Calculated properties

When Bi2MgO6 (P42/mnm) is calculated with r2SCAN meta-GGA, the crystal density is 7.81 g/cc, the signed distance to the hull of all other phases (positive above) is 14 meV/atom and the cohesive energy is 3.98 eV/atom.
We ran DFT (PBE) on CeMg4N4 (I4/m) and found that its crystal density is 4.17 g/cc and its cohesive energy is 4.29 eV/atom.
We ran r2SCAN meta-GGA on NaCrH$_{3}$ (Pnma, No. 62) and found that its V/N is 9.9 A^3/atom.
We ran r2SCAN+rVV10 on LaAuS (Pnma) and found that its crystal density is 8.01 g/cc and its cohesive energy is 5.27 eV/atom.
We ran HSE06 hybrid DFT on YCdSbTe (P3m1) and found that its calculated electronic band gap is 1.11 eV.
When Ag$_{3}$Fe$_{2}$O$_{5}$ (P$\bar{1}$, No. 2) is calculated with r2SCAN+U, the E$_{form}$ is -0.95 eV/atom.
When LiNbN$_{2}$ (R$\bar{3}$m, No. 166) is calculated with PBEsol, harmonic, the lowest non-acoustic phonon frequency at Γ using the PBEsol functional (negative values denote imaginary modes) is 73 cm^-1, the PBEsol maximum zone-center phonon frequency without the nonanalytic term is 658 cm^-1, the lowest phonon frequency at cell-doubling q-points (PBEsol, negative if imaginary) is -76 cm^-1, the PBEsol minimum phonon frequency ω$_{min}$ (negative if imaginary, otherwise set to 0) is -76 cm^-1 and the maximum phonon frequency (PBEsol) is 692 cm^-1.
We ran r2SCAN+U on LiAgCo$_{2}$O$_{4}$ (P6$_{3}$/mmc, No. 194) and found that its V/N is 9.4 A^3/atom.
We ran r2SCAN+rVV10 on RbLu$_{2}$ScO$_{5}$ (C2/m, No. 12) and found that its E$_{form}$ is -3.46 eV/atom.
We ran r2SCAN meta-GGA on Sr$_{2}$OsO$_{5}$ (C2/c, No. 15) and found that its maximum on-site magnetic moment is 0.78 Bohr magnetons, its magnetisation μ$_{0M}$ is 0.00 T and its energy advantage of parallel spin alignment over the best alternative arrangement is -49 meV per magnetic atom.
We ran r2SCAN meta-GGA on VCoGa$_{8}$ (Fd$\bar{3}$m, No. 227) and found that its maximum on-site magnetic moment is 1.06 Bohr magnetons, its magnetisation μ$_{0M}$ is 0.11 T, its spin polarization ratio at the Fermi energy (absolute value) is 54 % and its energy advantage of parallel spin alignment over the best alternative arrangement is 88 meV per magnetic atom.
We ran r2SCAN meta-GGA on scandium trihydride (P6$_{3}$/mmc, No. 194) and found that its magnetization M is 0.00 Bohr magnetons per atom.
When TlFeCl$_{4}$ (Ama2, No. 40) is calculated with DFT (PBE), the crystal density is 3.23 g/cc, the signed distance to the hull of all other phases (positive above) is -99 meV/atom and the cohesive energy is 3.07 eV/atom.
When Tl$_{2}$CuNiCl$_{6}$ (P4/mmm, No. 123) is calculated with r2SCAN meta-GGA, the crystal density is 5.52 g/cc, the signed distance to the hull of all other phases (positive above) is 43 meV/atom, the cohesive energy is 3.04 eV/atom and the N(E$_{F}$) is 0.16 per eV per atom.
We ran DFT (PBE) on Ba$_{3}$Fe$_{4}$O$_{8}$Br$_{2}$ (R$\bar{3}$, No. 148) and found that its crystal density is 4.53 g/cc, its signed distance to the hull of all other phases (positive above) is -3 meV/atom and its cohesive energy is 5.05 eV/atom.
We ran the learned potential PET-MAD, at its own relaxed structure and not DFT's on K2TlBiF6 (P21) and found that its average atomic volume at the MLIP-relaxed geometry is 19.56 A^3/atom, its formation energy ΔE$_{f}$ predicted by a machine-learned interatomic potential (MLIP) for its own relaxed structure is -2.647 eV/atom and its energy above hull (E$_{hull}$) from relaxation with only a machine learning interatomic potential is 26 meV/atom.
When tungsten dinitride (P$\bar{6}$m2, No. 187) is calculated with HSE06 hybrid DFT, the calculated electronic band gap is 1.66 eV.
We ran r2SCAN+rVV10 on γ-SnF2 (P41212) and found that its crystal density is 5.00 g/cc, its signed distance to the hull of all other phases (positive above) is 9 meV/atom and its cohesive energy is 4.18 eV/atom. Experimentally, SnF2 (C2/c) has a cohesive energy of 3.81 eV per atom (heats of formation). Experimentally, SnF2 (monoclinic, C2/c) has a density of 4.85 g/cm³.
We ran r2SCAN meta-GGA on LiMgNi$_{5}$Sb$_{2}$ (P3m1, No. 156) and found that its E$_{form}$ is -0.14 eV/atom.
We ran HSE06 hybrid DFT on La$_{2}$CdO$_{4}$ (C2/m, No. 12) and found that its calculated electronic band gap is 3.74 eV.
When LiCa$_{3}$VO$_{5}$ (C2, No. 5) is calculated with r2SCAN+U, the E$_{form}$ is -2.88 eV/atom.
When MnFeCl$_{2}$F$_{4}$ (P$\bar{4}$2$_{1}$m, No. 113) is calculated with r2SCAN+U, the E$_{form}$ is -2.15 eV/atom.
We ran r2SCAN+rVV10 on Eu2SiO3S (C2/m) and found that its magnetization M is 2.00 Bohr magnetons per atom.
When Ti$_{4}$NH$_{3}$ (R$\bar{3}$m, No. 166) is calculated with r2SCAN meta-GGA, the crystal density is 4.69 g/cc, the signed distance to the hull of all other phases (positive above) is 72 meV/atom, the cohesive energy is 4.61 eV/atom and the N(E$_{F}$) is 0.69 per eV per atom.
When AgCl2N2 (#62) is calculated with DFT (PBEsol), the magnetization M is 0.00 Bohr magnetons per atom.
We ran r2SCAN+rVV10 on Li$_{2}$CaSiSe$_{4}$ (I$\bar{4}$, No. 82) and found that its E$_{form}$ is -1.23 eV/atom.
When samarium oxybromide (P4/nmm, No. 129) is calculated with optB86b-vdW, the crystal density is 6.67 g/cc and the signed distance to the hull of all other phases (positive above) is -130 meV/atom. In experiments on SmOBr (P4/nmm), the density is 6.616 g/cm³.
When orthorhombic Ca$_{5}$Sb$_{3}$ is calculated with r2SCAN+rVV10, the V/N is 30.7 A^3/atom. Measurements on Ca5Sb3 (P63/mcm) find a volume of 31.02 Å³/atom (diffraction).
We ran r2SCAN meta-GGA on Mn$_{2}$Rh$_{3}$As (P$\bar{3}$m1, No. 164) and found that its E$_{form}$ is -0.47 eV/atom.
We ran PBEsol+DMFT at 600 K on K2NiF4-type distrontium ruthenate and found that its magnetic-ion character at the poorer band edge in DMFT, set to 0 if gapless or if a wide band determines the gap is 0.0 %.
When RbCa(OH)$_{3}$ (R3c, No. 161) is calculated with r2SCAN+rVV10, the crystal density is 2.94 g/cc, the signed distance to the hull of all other phases (positive above) is 24 meV/atom and the cohesive energy is 4.13 eV/atom.
When ordered CaMg$_{1.5}$Cd$_{0.5}$N$_{2}$ (P3m1, No. 156) is calculated with a fit to the RPA's screening (on r2SCAN's bands), the inverse screening length μ is 1.33 Å⁻¹.